DFT results

1. tetragonal BeCdGe2As4 [I-42m]: DFT (r2SCAN) volume 22.3 Å³ per atom
2. tetragonal GaVO4 [I-4], at 2 GPa: DFT (r2SCAN) lowest optical phonon at the zone centre (negative if imaginary) 126.8 cm⁻¹
3. orthorhombic SnS [Pnma]: DFT (r2SCAN) volume 25.5 Å³ per atom [experiment: volume 24.19 Å³/atom (diffraction)]
4. body-centered tetragonal ZnO: hybrid DFT (HSE06) calculated band gap 2.53 eV [experiment: ZnO (phase not stated): band gap 3.37 eV (intrinsic ZnO)]
5. rhombohedral BaSr2W2O9 [R3m]: hybrid DFT (HSE06) (remark: doubtful: it includes the strain energy of another functional's geometry) energy of mixing from Ba3W2O9 and Sr3W2O9 in the R-3m structure 1.939 meV/atom
6. hexagonal CaAuAs [P63mc]: DFT (r2SCAN) (remark: doubtful) volume 22.5 Å³ per atom
7. tetragonal TaVTi4Ga2 [I4/mmm], +2% biaxial strain in the (001) plane: DFT (r2SCAN) lowest optical phonon at the zone centre (negative if imaginary) 77.29 cm⁻¹
8. TaIrGe [F-43m]: DFT-PBEsol lowest optical phonon at the zone centre (negative if imaginary) 180.8 cm⁻¹, mean electronic relative permittivity 18.41, mean lattice thermal conductivity at 300 K 33.02 W/(m K), mean lattice thermal conductivity at 300 K with a single isotope of each element 34.32 W/(m K), long-wavelength refractive index (mean over directions) 4.290, birefringence (extraordinary less ordinary index) 0.000